First-principles data

formula; space group; system; method; remark; result; observed
germanium selenide (GeSe); R-3m, #166; two-dimensional structure, 2-layer; rVV10; -; E_vac − E_VBM 5.06 eV; GeSe (orthorhombic (GeS-type, Pnma)): ionisation energy = 5.47 eV (photoemission)
Sr3Ag11; C2/m, #12; La-for-Sr substitution (16-fold site), 1 out of 6; r2SCAN; doubtful: it includes the strain energy of another functional's geometry; substitutional energy -0.18 eV; -
CdHgZn2S4; I-4, #82; neutral Hg vacancy defect, 32-atom supercell, referenced to the pure elements; PBEsol; -; formation energy E_f 2.89 eV; -
LaScNi10; Pmmm, #47; neutral B in an interstitial position, calculated in a cell of 24 atoms; PBEsol; -; "N(E) within ~0.4 eV of EF 1.145 states/eV per atom; near-EF spin polarization -16.28 %; M_tot per cell 3.213 Bohr magnetons; largest on-site spin moment 0.303 Bohr magnetons"; -
wolframite indium tantalate; -; Sc-for-In substitution, 1 out of 4; PET-OMat-S (machine-learned potential); -; substitutional energy -4.96 eV; -
Zn4STe3; I-42m, #121; (100) face, film 14.7 angstroms in thickness; r2SCAN; -; E_vac − E_VBM 4.86 eV; -
Rh2Pd; P-3m1; -; r2SCAN+SOC; -; N(E) within ~0.4 eV of EF 1.535 states/eV per atom; -
Mg3RuRh2Sn3; P-62m, #189; neutral interstitial Mg, calculated in a cell of 27 atoms; r2SCAN+SOC; -; N(E) within ~0.4 eV of EF 0.407 states/eV per atom; -